DFT-PBE predicts that ordered Mg0.4Zn0.6O in No. 160 has a theoretical widest gap near the Fermi level of 1.197 eV and a theoretical gap between filled and empty levels of 1.197 eV. Experiment gives Mg0.4Zn0.6O (alloy, wurtzite, P63mc) an optical gap of 4.35 eV (film, 298 K, approximate, excitonic absorption edge, barrier layers, optical transmittance).
DFT-PBEsol predicts that In substituting for Mg in MgMnO3 in R-3 (1 in 8) (remark: doubtful: the moment doesn't fit the electron count, so bands are partly filled on this k-mesh) has a theoretical widest gap near the Fermi level of 1.654 eV and a theoretical gap between filled and empty levels of 0.000 eV.
GLLB-SC predicts that ordered Mg0.25Cd0.5Zn0.25S in No. 156 has a theoretical widest gap near the Fermi level of 2.946 eV and a theoretical gap between filled and empty levels of 2.946 eV.
DFT-PBE gives ordered Ti0.5Hf0.5O2 in No. 216 a theoretical widest gap near the Fermi level of 4.130 eV and a theoretical gap between filled and empty levels of 4.130 eV. Measurements on Ti0.5Hf0.5O2 (orthorhombic, Pbcn) find an optical gap of 3.42 eV (film, annealed, indirect allowed transition, XPS Hf:Ti 0.38:0.62, optical absorption).
hybrid DFT (HSE06) predicts that dilithium peroxide (LiO) in No. 189 has a theoretical widest gap near the Fermi level of 4.246 eV and a theoretical gap between filled and empty levels of 4.246 eV. Experimentally, LiO (P63/mmc) has an optical gap of 3.0 eV (powder, 295 K, UV/Vis diffuse reflectance).
DFT (r2SCAN) gives the Se_S defect in galena (lead monosulfide) (substituted fraction x = 1/16) a theoretical widest gap near the Fermi level of 0.681 eV and a theoretical gap between filled and empty levels of 0.681 eV. As measured, undoped PbS (Fm-3m) has a band gap of 0.41 eV (bulk).
hybrid DFT (HSE06) predicts that ditantalum pentoxide (Ta2O5) in No. 65 (at a (001) biaxial strain of +1.5%) has a theoretical widest gap near the Fermi level of 3.539 eV and a theoretical gap between filled and empty levels of 3.539 eV. When unstrained Ta2O5 (phase not stated) is measured, the band gap is 4.2 eV (300 K).
HSE06@PBE gives ordered W0.5Mo0.5SeTe in No. 187 a theoretical widest gap near the Fermi level of 1.233 eV and a theoretical gap between filled and empty levels of 1.233 eV.
DFT-PBE predicts that the Si_Au defect in AuPS4 in No. 82 (substituted fraction x = 1/4) has a theoretical widest gap near the Fermi level of 1.214 eV and a theoretical gap between filled and empty levels of 0.000 eV.
HSEsol gives wurtzite indium mononitride a theoretical widest gap near the Fermi level of 0.630 eV and a theoretical gap between filled and empty levels of 0.630 eV. In the lab, it shows a band gap of 0.7 eV (wurtzite, 298 K, approximate).
DFT-PBEsol gives a neutral Bi vacancy in rhombohedral BiAlO3 in R3c (40-atom cell) a theoretical widest gap near the Fermi level of 3.237 eV and a theoretical gap between filled and empty levels of 0.000 eV.
DFT (LDA) gives α-trigermanium tetranitride a theoretical widest gap near the Fermi level of 2.346 eV and a theoretical gap between filled and empty levels of 2.346 eV.
HSE06@PBE predicts that ordered Mg0.2Hg0.2Zn0.6S in No. 8 has a theoretical widest gap near the Fermi level of 2.021 eV and a theoretical gap between filled and empty levels of 2.021 eV.
DFT (r2SCAN) gives the Zn_Al defect in ordered Ga0.5Al0.5P0.5As0.5 in No. 25 (substituted fraction x = 1/8) a theoretical widest gap near the Fermi level of 1.474 eV and a theoretical gap between filled and empty levels of 0.000 eV.
r2SCAN+D3(BJ) predicts that the F_O defect in ordered BaZr0.5Ti0.5O3 in No. 225 (substituted fraction x = 1/24) has a theoretical widest gap near the Fermi level of 2.927 eV and a theoretical gap between filled and empty levels of 0.000 eV. In the lab, undoped BaZr0.5Ti0.5O3 (alloy, Pm-3m) shows a band gap of 3.3 eV (diffuse reflectance).
rev-vdW-DF2 predicts that rhombohedral chromic chloride has a theoretical widest gap near the Fermi level of 1.600 eV and a theoretical gap between filled and empty levels of 1.600 eV. Experiment gives it an optical gap of 1.76 eV (single crystal, low-temperature absorbance).
PBE0 gives chromic fluoride (CrF3) in No. 167 a theoretical widest gap near the Fermi level of 5.353 eV, a theoretical gap between filled and empty levels of 5.353 eV and a largest spin moment on one atom of 2.884 μB. When it is measured, the ordered moment is 3 μB (for Cr, 4.2 K).
HSE06@PBE predicts that the neutral As_In defect in ordered In0.5Al0.5As0.5Sb0.5 in No. 25 (32-atom simulation cell) has a theoretical widest gap near the Fermi level of 0.505 eV and a theoretical gap between filled and empty levels of 0.505 eV.
r2SCAN0 predicts that the neutral Cu_i defect in hexagonal lanthanum sesquioxide (30-atom simulation cell) has a theoretical widest gap near the Fermi level of 2.806 eV, a theoretical gap between filled and empty levels of 1.791 eV and a largest spin moment on one atom of 0.236 μB. Measurements on undoped La2O3 (P-3m1) find a band gap of 5.5 eV (optical edge).
vdW-DF-C09 predicts that B substituting for Si in α-quartz SiO2 in P3221 (1 in 9) has a theoretical widest gap near the Fermi level of 5.596 eV and a theoretical gap between filled and empty levels of 0.000 eV. Experimentally, undoped SiO2 (α-quartz, P3121) has a band gap of 8.9 eV.
PBEsol0 gives a neutral Si vacancy (site 1 of 5) in SnSi13 in R3 (42-atom cell) (remark: doubtful) a theoretical widest gap near the Fermi level of 0.899 eV, a theoretical gap between filled and empty levels of 0.899 eV and a net spin moment of the cell of 2 μB.
DFT-PBE predicts that ordered Ge2.5Si0.5N4 in No. 166 has a theoretical widest gap near the Fermi level of 2.124 eV and a theoretical gap between filled and empty levels of 2.124 eV.
DFT-PBE gives the In_Cd defect (site 2 of 2) in HgZnCd2Mg2Te6 in No. 5 (with 16.7% indium) a theoretical widest gap near the Fermi level of 0.764 eV and a theoretical gap between filled and empty levels of 0.000 eV.
B3LYP gives CoVSi in No. 216 a theoretical widest gap near the Fermi level of 1.820 eV and a theoretical gap between filled and empty levels of 1.820 eV.